ordered Na0.75Rb0.25F [Cmmm] | PET-MAD-S 1.6 (machine-learned potential) | volume: 14.9 Å³/atom
Al5BP6 [Cm] | PET-OMat-S (machine-learned potential) | volume: 19.1 Å³/atom
Cu2AuAg [Pmm2], +1% biaxial strain in the (001) plane | PET-MAD-S 1.6 (machine-learned potential) | volume: 14.8 Å³/atom
Zr2Ag [I4/mmm] | LDA | volume: 20.0 Å³/atom; vs experiment: volume 21.08 Å³/atom (diffraction)